According to r2SCAN meta-GGA, Ga9Sc2Zn (#123) has an atomic volume of 16.9 Å3/atom. According to r2SCAN meta-GGA, TiZn3Zr12 (#123) has an atomic volume of 20.9 Å3/atom. According to r²SCAN+rVV10, AuBr8CsHg2 (#2) has an atomic volume of 34.6 Å3/atom. According to r²SCAN+rVV10, C11H7Br2N5O6 (P-1) has an atomic volume of 11.5 Å3/atom. At the r²SCAN+rVV10 level, Ag6IrBr12 (R-3) shows an atomic volume of 26.3 Å3/atom. According to r2SCAN meta-GGA, BaPt (#63) has an atomic volume of 29.6 Å3/atom. In the lab, BaPt (P63/mmc) shows a volume of 30.01 Å³/atom (293 K, diffraction). At the r2SCAN meta-GGA level, NiRbS4U2 (#63) shows an atomic volume of 23.2 Å3/atom. At the r²SCAN+U level, Ac2NiO6Rh (#14) shows an atomic volume of 12.8 Å3/atom. According to r2SCAN meta-GGA, CuFe3Zr2 (#194) has an atomic volume of 14.8 Å3/atom. According to r2SCAN meta-GGA, RhRuY3 (#14) has an atomic volume of 23.2 Å3/atom. According to r2SCAN meta-GGA, F8FrTc (#129) has an atomic volume of 16.4 Å3/atom. According to r2SCAN meta-GGA, IrMg6RhSr2 (#225) has an atomic volume of 25.8 Å3/atom. According to r2SCAN meta-GGA, Ti2WSn (P4/mmm) has an atomic volume of 17.0 Å3/atom. According to r2SCAN meta-GGA, Al4CoRh5 (#123) has an atomic volume of 13.1 Å3/atom. According to r²SCAN+rVV10, F16H4Sb2Zn (#2) has an atomic volume of 11.4 Å3/atom. At the r²SCAN+rVV10 level, La4AuAsTe2 (P2/m) shows an atomic volume of 31.8 Å3/atom. According to r2SCAN meta-GGA, LaSr8 (#139) has an atomic volume of 54.4 Å3/atom. At the r2SCAN meta-GGA level, CuSr3 (#62) shows an atomic volume of 41.3 Å3/atom. According to r2SCAN meta-GGA, Pt2RhSr8 (#12) has an atomic volume of 39.0 Å3/atom. At the r2SCAN meta-GGA level, Na3LiRuO5 (P-1) shows an atomic volume of 11.0 Å3/atom. According to r2SCAN meta-GGA, Co2PdPt2 (#12) has an atomic volume of 13.8 Å3/atom. At the r2SCAN meta-GGA level, La2N2S2Zr (#139) shows an atomic volume of 19.2 Å3/atom. According to r2SCAN meta-GGA, MgAlGe (Pnma) has an atomic volume of 18.4 Å3/atom. According to r2SCAN meta-GGA, Ba2IrO12Os3 (#5) has an atomic volume of 14.4 Å3/atom.